Formula & Symmetry & Case & Theory & Remark & Computed lowest direct bandgap [eV] & experiment \\
\hline
monoclinic InGa$_{5}$P$_{6}$ & Cm, no. 8 & (010) surface plane, 17.5 Å thick layer & HSE06@PBE & - & 2.169 & - \\
trigonal SnO$_{2}$ & P3$_{1}$21, no. 152 & - & HSE06+D3(BJ) & - & 3.423 & SnO2 (P42/mnm): band gap 3.5 eV (approximate) \\
orthorhombic InS & Pnnm, no. 58 & (001) surface plane, 3.9 Å thick layer & PBE+D4 & - & 1.569 & bulk InS (Pnnm): smallest direct gap 2.45 eV (single crystal, 290 K, electroreflectance) \\
trigonal ordered Si$_{0.5}$Ge$_{0.25}$Sn$_{0.25}$ & P3m1, no. 156 & (11$\bar{2}$0) surface plane, hydrogen-terminated film, 4.1 Å thick & PBE & - & 2.817 & - \\
CdBiO2Cl & P21/m & - & HSE06@PBE & - & 4.165 & - \\
orthorhombic CdCl$_{2}$ & Pnnm, no. 58 & (001) surface plane, 5.8 Å thick layer & HSE06 & - & 3.850 & bulk CdCl2 (R-3m): band gap 6.4 eV (single crystal, near-normal-incidence reflectance) \\
tetragonal LiGaO$_{2}$ & P4$_{1}$2$_{1}$2, no. 92 & - & HSE06@PBE & - & 5.052 & LiGaO2 (Pna21): band gap 5.6 eV (powder, optical band gap) \\
trigonal In$_{3}$PAs$_{2}$ & P3m1, no. 156 & (11$\bar{2}$0) surface plane, 6.4 Å thick layer & HSE06 & - & 1.400 & bulk In3PAs2 (alloy, F-43m): band gap 0.7 eV (0 K, transmission edge and photoluminescence) \\
monoclinic MgZn$_{2}$S$_{3}$ & Cc, no. 9 & (010) surface plane, 17.2 Å thick layer & LDA & - & 2.563 & - \\
scheelite-type PbMoO$_{4}$ & - & - & B3LYP & - & 4.327 & - \\
monoclinic InGa$_{5}$Te$_{6}$ & Cm, no. 8 & 2D form, 1-layer-thick film & HSE06@PBE & - & 2.035 & - \\
orthorhombic Si$_{2}$CN$_{4}$ & Aea2, no. 41 & (100) surface plane, 5.5 Å thick layer & PBE0@PBE & - & 5.798 & - \\
WMoS4 & C2/m & - & PBE0@PBE & - & 2.776 & WMoS4 (alloy, P63/mmc): smallest direct gap 1.85 eV (photoluminescence) \\
orthorhombic GeSe & - & 2D form, 4-layer & GLLB-SC & - & 1.806 & GeSe (Pnma): smallest direct gap 1.52 eV (nanostructure, 4 layers, diffuse reflectance) \\
beta-InSe & P63/mmc & - & HSE06 & - & 1.082 & band gap 1.27 eV (300 K, optical absorption) \\
zinc-blende GaP & - & - & PBE+SOC & - & 1.936 & smallest direct gap 2.9 eV (0 K) \\
monoclinic CuP$_{2}$ & P2$_{1}$/c, no. 14 & (001) surface plane, 13.9 Å thick layer & PBE+D3(BJ) & doubtful: the gap is so narrow that the bands may be crossed or inverted & 0.253 & - \\
cubic AlP & - & (110) surface plane, 7.8 Å thick layer & PBE & - & 1.825 & bulk AlP (F-43m): smallest direct gap 3.62 eV \\
rhombohedral ordered K$_{0.8}$Na$_{0.2}$Cl & R$\bar{3}$m, no. 166 & (11$\bar{2}$0) surface plane, 6.6 Å thick layer & WC & - & 4.508 & - \\
tetragonal ordered In$_{0.5}$Al$_{0.5}$Sb & I$\bar{4}$2d, no. 122 & (110) surface plane, 4.5 Å thick layer & HSE06@PBE & - & 1.924 & - \\
LiNbO3-type MgSiO$_{3}$ & - & - & HSE06 & - & 6.882 & MgSiO3 (enstatite, Pbca): band gap 8.8 eV (300 K, normal-incidence specular reflectance) \\
orthorhombic ordered Ga$_{0.5}$Al$_{0.5}$N & Pmc2$_{1}$, no. 26 & (010) surface plane, 16.3 Å thick layer & PBE0@PBE & - & 4.486 & - \\
monoclinic ordered Ga$_{0.5}$Al$_{0.5}$Sb & Cm, no. 8 & (010) surface plane, 8.8 Å thick layer & HSE06@PBE & - & 1.624 & - \\
trigonal LuF$_{3}$ & P$\bar{3}$m1, no. 164 & (10$\bar{1}$0) surface plane, 9.9 Å thick layer & PBE+D3(BJ) & - & 6.523 & - \\
4H-SiC & - & (10$\bar{1}$0) surface plane, hydrogen-terminated film, 10.7 Å thick & BLYP & - & 2.859 & bulk SiC (3C, F-43m): smallest direct gap 5.8 eV (X5v-X1c critical point transition, assigned with band calculation, reflectivity) \\
monoclinic GeSi$_{2}$ & C2/m, no. 12 & (100) surface plane, hydrogen-terminated film, 11.7 Å thick & PBE0@PBE & - & 2.281 & - \\
monoclinic CaCd$_{2}$C$_{3}$N$_{6}$ & C2/m, no. 12 & - & PBE0@PBE & - & 4.778 & - \\
LiGaTe$_{2}$ & - & (11$\bar{2}$0) slab, approximately 11 Å thick, indexed in the ordered unit cell, with S on the outermost Te sites & vdW-DF-C09 & - & 0.769 & - \\
orthorhombic ordered W$_{0.5}$Mo$_{0.5}$O$_{3}$ & Pmc2$_{1}$, no. 26 & 2D form, 1-layer-thick film & HSE06@PBE & - & 3.707 & - \\
zinc-blende InAs & - & (110) surface plane, 8.6 Å thick layer & HSE06 & - & 1.526 & bulk InAs (zinc blende, F-43m): band gap 0.36 eV \\
tetragonal ordered Mg$_{0.5}$Zn$_{0.5}$O & P4/mmm, no. 123 & (110) surface plane, 8.6 Å thick layer & PBE & - & 2.492 & Mg0.5Zn0.5O (alloy, P63mc): band gap 4.5 eV (film) \\
orthorhombic Ga$_{3}$As$_{2}$Sb & Imm2, no. 44 & (100) surface plane, 6.2 Å thick layer & PBEsol & doubtful: the gap is so narrow that the bands may be crossed or inverted & 0.592 & - \\